Q: What does HSE06 give for Zn4SSe3 (P-43m, #215)?
A: The lattice constant a is 5.631 Å.

Task: estimate the r2SCAN+D3(BJ) result for a Li dopant on a Se site (Li_Se) (site 1 of 2) in 2H ε-GaSe (1 in 16).
Answer: lattice constant a 3.735 Å, lattice constant c 15.86 Å, mean distance from the doped site to its 3 nearest neighbours 2.918 Å and change in volume per atom -2.411 %

Task: estimate the r2SCAN result for a Cu dopant on a Pd site (Cu_Pd) in Pd2AuAl (P4/mmm, #123) (1 in 16).
Answer: lattice constant a 2.927 Å, lattice constant c 7.029 Å, mean distance from the doped site to its 13 nearest neighbours 2.798 Å and change in volume per atom -0.412 %

Task: estimate the r2SCAN result for a Sn dopant on a Ga site (Sn_Ga) (site 2 of 4) in Ga4B2As3Sb3 (P3m1, #156) (8.33% Sn).
Answer: lattice constant a 4.028 Å, lattice constant c 19.80 Å, mean distance from the doped site to its 4 nearest neighbours 2.692 Å and change in volume per atom 2.070 %

Task: estimate the r2SCAN result for LaSc2NO2 (P-3m1, #164).
Answer: lattice constant a 3.238 Å and lattice constant c 8.525 Å

Q: What does r2SCAN give for Zr substituting for Ti (site 4 of 4) in Hf2Ti4NbN7 (I4mm) (12.5% Zr)?
A: The lattice constant a is 3.105 Å, the lattice constant c is 30.76 Å, the mean distance from the doped site to its 6 nearest neighbours is 2.234 Å and the change in volume per atom is 1.722 %.

Q: What does PBEsol give for a thin (110)-oriented layer of Ti3Te4 (about 7 Å thick)?
A: The lattice constant a is 6.961 Å, the lattice constant b is 7.315 Å, the mean distance to the nearest neighbour is 2.649 Å and the height between the outermost atoms is 6.503 Å.

Task: estimate the r2SCAN result for NiCu3Al3 (R3m, #160).
Answer: lattice constant a 2.696 Å, lattice constant c 42.38 Å, density 6.166 g/cm³, mean distance to the nearest neighbour 2.524 Å and shortest distance between two atoms 2.467 Å

Task: estimate the r2SCAN result for La2ScPt3Si4 (P-4m2, #115).
Answer: lattice constant a 4.263 Å and lattice constant c 10.58 Å

Task: estimate the r2SCAN+D3(BJ) result for a N dopant on an O site (N_O) (2-fold site) in CaP2O4H4 (C2/c, #15) (1 in 16).
Answer: lattice constant a 14.90 Å, lattice constant b 5.696 Å, lattice constant c 6.482 Å, mean distance from the doped site to its nearest neighbour 1.596 Å and change in volume per atom 0.204 %

Q: What does HSE06 give for Au substituting for Zn in ZnGaAlS4 (I-4) (1 in 5)?
A: The lattice constant a is 5.404 Å, the lattice constant c is 10.28 Å, the mean distance from the doped site to its 4 nearest neighbours is 2.449 Å and the change in volume per atom is 1.201 %.

Q: What does r2SCAN give for a N dopant on a C site (N_C) (next to 6 Nb) in TiNbCAs (P-3m1, #164) (1 in 8)?
A: The lattice constant a is 3.278 Å, the lattice constant c is 11.86 Å, the mean distance from the doped site to its 6 nearest neighbours is 2.217 Å and the change in volume per atom is -0.208 %.

Task: estimate the r2SCAN result for InGaAl2N4 (C2/m, #12).
Answer: lattice constant a 10.01 Å, lattice constant b 2.998 Å, lattice constant c 5.232 Å, density 6.325 g/cm³, mean distance to the nearest neighbour 2.055 Å and β of the conventional cell 99.91 °

Task: estimate the r2SCAN result for a N dopant on a Se site (N_Se) (next to 1 Ga and 3 Ni) in Ni5GaSe8 (I-4m2, #119) (1 in 16).
Answer: lattice constant a 7.038 Å, lattice constant c 9.972 Å, mean distance from the doped site to its 4 nearest neighbours 2.023 Å and change in volume per atom -4.290 %

Q: What does HSE06 give for a Ta dopant on a La site (Ta_La) (site 1 of 2) in triclinic La2W2O9 (1 in 4)?
A: The lattice constant a is 7.024 Å, the lattice constant b is 7.548 Å, the lattice constant c is 7.395 Å, the mean distance from the doped site to its 9 nearest neighbours is 2.388 Å and the change in volume per atom is -0.349 %.

Task: estimate the PBEsol result for a thin (110)-oriented layer of MgY2Ag (about 10 Å thick).
Answer: lattice constant a 5.197 Å, lattice constant b 7.265 Å, mean distance to the nearest neighbour 3.043 Å and height between the outermost atoms 7.960 Å

Task: estimate the PBEsol result for La2Y3ScTe6 (C2/m, #12).
Answer: lattice constant a 18.94 Å, lattice constant b 4.309 Å, lattice constant c 8.760 Å and β of the conventional cell 103.3 °

Q: What does HSE06 give for CaBiO2Cl (P21/m, #11)?
A: The lattice constant a is 6.485 Å, the lattice constant b is 4.109 Å, the lattice constant c is 7.747 Å, the density is 5.263 g/cm³, the mean distance to the nearest neighbour is 2.291 Å and the β of the conventional cell is 104.6 °.
Measurements on it find a = 7.731, b = 4.123, c = 6.398 Å (X-ray and neutron powder diffraction, on the paper's own axes).

Q: What does HSE06 give for an In dopant on a vanadium site (In_V) in ScVO4 (C2/c, #15) (1 in 4)?
A: The lattice constant a is 5.026 Å, the lattice constant c is 10.52 Å, the mean distance from the doped site to its 4 nearest neighbours is 2.083 Å and the change in volume per atom is 6.528 %.

Task: estimate the PBEsol result for a Sn dopant on a Ti site (Sn_Ti) in Ti2C (I41/amd, #141) (1 in 16).
Answer: lattice constant a 6.067 Å, lattice constant c 8.573 Å, mean distance from the doped site to its 3 nearest neighbours 2.362 Å and change in volume per atom 1.025 %

Q: What does r2SCAN give for Ge substituting for In in Sc3InN4 (I4/mmm) (1 in 4)?
A: The lattice constant a is 4.527 Å, the lattice constant c is 9.088 Å, the mean distance from the doped site to its 6 nearest neighbours is 2.208 Å and the change in volume per atom is -1.272 %.

Q: What does r2SCAN give for Cd substituting for Cu (site 1 of 2) in Cu3AsSe4 (I-42m) (16.7% Cd)?
A: The lattice constant a is 5.708 Å, the lattice constant c is 11.08 Å, the mean distance from the doped site to its 4 nearest neighbours is 2.656 Å and the change in volume per atom is 5.456 %.

Task: estimate the r2SCAN result for a Cl dopant on a C site (Cl_C) (site 1 of 2) in Ti6C3N2 (C2/m, #12) (1 in 9).
Answer: lattice constant a 5.290 Å, lattice constant b 9.255 Å, lattice constant c 5.264 Å, mean distance from the doped site to its 6 nearest neighbours 2.369 Å and change in volume per atom 2.523 %

Q: What does r2SCAN give for TiPdGe (P-62m, #189)?
A: The lattice constant a is 6.595 Å and the lattice constant c is 3.721 Å.
Experimentally, it has a = 6.603, c = 3.7 Å (X-ray diffraction).

Task: estimate the r2SCAN result for a C dopant on a N site (C_N) (next to 1 Al and 3 Ga) in GaAlN2 (R3m, #160) (1 in 16).
Answer: lattice constant a 3.136 Å, lattice constant c 30.97 Å, mean distance from the doped site to its 4 nearest neighbours 1.951 Å and change in volume per atom 0.815 %

Task: estimate the r2SCAN result for an Ag dopant on a Cu site (Ag_Cu) in Sr3Au4Cu2 (C2/m, #12) (1 in 6).
Answer: lattice constant a 11.39 Å, lattice constant b 4.565 Å, lattice constant c 8.937 Å, mean distance from the doped site to its 3 nearest neighbours 2.723 Å and change in volume per atom 1.035 %

Task: estimate the r2SCAN result for In6AlP7 (Cm, #8).
Answer: lattice constant a 7.148 Å, lattice constant b 28.93 Å and lattice constant c 4.129 Å

Task: estimate the r2SCAN result for NaLuRuH6 (F-43m, #216).
Answer: lattice constant a 6.886 Å

Q: What does r2SCAN give for an Ag dopant on a Pt site (Ag_Pt) in Nb2Mn3Pt (R-3m, #166) (1 in 4)?
A: The lattice constant a is 4.741 Å, the lattice constant c is 12.82 Å, the mean distance from the doped site to its 12 nearest neighbours is 2.686 Å and the change in volume per atom is 0.358 %.

Q: What does PBEsol give for a Mo dopant on a Sb site (Mo_Sb) in Y6Sb2As3Te (P-1, #2) (1 in 6)?
A: The lattice constant a is 4.112 Å, the lattice constant b is 8.487 Å, the lattice constant c is 9.452 Å and the change in volume per atom is -0.870 %.

Task: estimate the r2SCAN result for Sr2CaAu2 (P4/mbm, #127).
Answer: lattice constant a 8.237 Å and lattice constant c 4.509 Å

Q: What does r2SCAN give for W2CrPdN (P4/mmm, #123)?
A: The lattice constant a is 4.074 Å, the lattice constant c is 3.883 Å, the density is 13.92 g/cm³, the mean distance to the nearest neighbour is 2.154 Å and the mean distance from W to its 2 nearest neighbours is 2.037 Å.